Ca2AsF (space group Pmmn); r²SCAN; computed band gap 1.42 eV
SbO2 (space group Pna21); HSE06; computed band gap 3.29 eV; vs experimental value: band gap = 3.26 eV (powder, UV-vis absorption at room temperature)
Sr5Mn5O13 (space group P4/m); HSE06; computed band gap 1.99 eV
SrB2Se4 (space group I422); HSE06+D3; computed band gap 2.45 eV
Zr2CuSb3 (space group P-4m2); HSEsol; computed band gap 0.00 eV
KBaPS4 (space group Pnma); r²SCAN; computed band gap 2.75 eV
ZrTi2N3 (space group Immm); r²SCAN; computed band gap 0.00 eV
Mg5V2O10 (space group P2_1/m), spin-restricted; r2SCAN+U+rVV10; computed band gap 3.59 eV
Cu2Ga2Te3Se (space group C2); HSE06+D3; computed band gap 1.51 eV
tetragonal Ru2Si3 (space group P-4c2); GW (G₀W₀@r2SCAN); computed band gap 0.78 eV; vs experimental value: band gap = 0.44 eV (tetragonal (high-temperature), high-temperature phase, from resistivity, resistivity vs temperature)
Na6OTe2 (space group P-3m1); HSE06; computed band gap 2.30 eV
RbTl2GeS3 (space group C2/m); HSE06; computed band gap 2.25 eV
Li2ZnSiTe4 (space group I-4); HSE06; computed band gap 2.35 eV
Sr2(O2)F2 (space group C2/m); HSE06+D3; computed band gap 5.54 eV
Mg2TeO5 (space group C2/c); DD-RSH-CAM with spin-orbit coupling; computed band gap 6.43 eV
InGeTe (space group R-3m); r2SCAN+rVV10; computed band gap 0.00 eV
Ag3AsO4 (space group P-3m1), permittivity: HSE06; an optimally tuned hybrid with spin-orbit coupling and HSE06's permittivity; computed band gap 2.37 eV; vs experimental value: Ag3AsO4 (P-43n): band gap = 1.55 eV (powder, diffuse reflectance)
SbClOF8 (space group Pna2_1); r2SCAN+rVV10; computed band gap 4.36 eV
Si2Se (space group Cmcm); DD-r2SCANH with spin-orbit coupling; computed band gap 0.71 eV
Mn8Si2B3 (space group Pmmn); r²SCAN; computed band gap 0.00 eV
Mg3Te2S (space group P3m1); G0W0 with spin-orbit coupling; computed band gap 3.20 eV
YThCo4B4 (space group P4/mmm); r²SCAN; computed band gap 0.00 eV
MgGeF6 (space group R-3); HSE06; computed band gap 8.82 eV
MgCdGe2P4 (space group I-4); r²SCAN; computed band gap 1.75 eV
RbLiS (space group P4/nmm); HSE06; computed band gap 3.95 eV
L12 UIn3; r²SCAN; computed band gap 0.00 eV; vs experimental value: band gap = 0 eV (a metal, no gap)
CuCd2GaTe4 (space group I-4); HSE06; computed band gap 1.26 eV
Zr2B (space group R-3m); r²SCAN; computed band gap 0.00 eV
C6F8 (space group P2_1/c); GW (G₀W₀@r2SCAN); computed band gap 6.64 eV
antifluorite Li2Te (space group Fm-3m); r²SCAN; computed band gap 2.94 eV
Mg2Pt3O8 (space group P6_3mc); HSE06; computed band gap 2.92 eV
Ti6Ga2C (space group P-3m1); r²SCAN; computed band gap 0.00 eV